SevenNet-l3i5 (machine-learned potential) gives InGa2P3 (Cmc21) a V/N of 22.7 Å³/atom.
DFT (PBE) gives orthorhombic Sn4NiSm (Cmcm) a V/N of 24.1 Å³/atom.
r2SCAN+D3(BJ) predicts that tetragonal lead tetrafluoride (I4/mmm) has a V/N of 14.2 Å³/atom. In experiments on it, the volume is 14.48 Å³/atom (diffraction).
PBE+D3 predicts that monoclinic Mg2SiGeN4 (Pc) has a V/N of 11.5 Å³/atom.
rev-vdW-DF2 predicts that CrSSe (P3m1) (-4.5% biaxial strain in the (0001) plane) has a V/N of 17.7 Å³/atom.
DFT (PBE) predicts that rhombohedral Ti5C2N3 (R-3m) has a V/N of 9.8 Å³/atom.
DFT (PBEsol) predicts that monoclinic Si3Ge5 (Pm) has a V/N of 21.8 Å³/atom.
WC gives rhombohedral NiPdGe4 (R-3m) a V/N of 16.9 Å³/atom.
PBE+D3 gives rock-salt cesium chloride (remark: doubtful) a V/N of 39.9 Å³/atom. When CsCl (Fm-3m) is measured, the volume is 43.24 Å³/atom (diffraction).
GFN1-xTB (tight binding) predicts that C (R-3) has a V/N of 5.4 Å³/atom. In the lab, C (Fd-3m) shows a volume of 5.67 Å³/atom (diffraction).
optB86b-vdW predicts that tetragonal WTaC2 (P4/mmm) has a V/N of 10.8 Å³/atom.
Stillinger-Weber (force field) gives orthorhombic CdZnSeTe (Pmm2) ([010] axis strained uniaxially by -2%) a V/N of 27.8 Å³/atom.
PW91 gives orthorhombic In3P2As (Imm2) a V/N of 27.9 Å³/atom.
MACE-MPA-0 (machine-learned potential) gives monoclinic Al2Ga4N3P3 (Cm) ((100) biaxial strain, ε = -4.5%) a V/N of 14.9 Å³/atom.
DFT (PBEsol) predicts that MgZnSn2Sb4 (I-4) has a V/N of 32.7 Å³/atom.
DFT (PBE) predicts that orthorhombic WTiO5 (Pmn21) ([010] axis strained uniaxially by -2%) has a V/N of 13.4 Å³/atom.
GFN1-xTB (tight binding) gives rhombohedral Si5C4Sn (R3m) (at 10 GPa) a V/N of 13.4 Å³/atom.
PET-OMAD-S+D3(BJ) (machine-learned potential) gives monoclinic Hg4GeS6 (Cc) a V/N of 22.3 Å³/atom.
r2SCAN meta-GGA gives Mn3AuZn2 (Cmmm) a V/N of 15.0 Å³/atom.
DFT (PBE) gives MoCrB8 (C2/m) a V/N of 8.0 Å³/atom.
AM05 gives tetragonal Al2In3P5 (I-4m2) a V/N of 23.7 Å³/atom.
PBE+D3 gives zinc-blende HgSe (F-43m) (at 0.5 GPa) a V/N of 29.4 Å³/atom. Experiment gives HgSe (F-43m) at ambient pressure a volume of 28.07 Å³/atom (diffraction).
DFT (PBE) gives Ag2Ca2SbAs (Pmm2) a V/N of 25.3 Å³/atom.
DFT (PBEsol) predicts that ε-ditungsten carbide ((10-10) biaxial strain, ε = +2.4%) has a V/N of 12.7 Å³/atom.